Er5Si4 (Pnma): calculated and measured properties

### Volume
| source | value | notes |
|---|---|---|
| r²SCAN | 22.29 Å³/atom | calculated |
| measured | 22.07 Å³/atom | diffraction |

### Density
| source | value | notes |
|---|---|---|
| r²SCAN | 7.85 g/cm³ | calculated |
| measured | 7.983 g/cm³ | X-ray |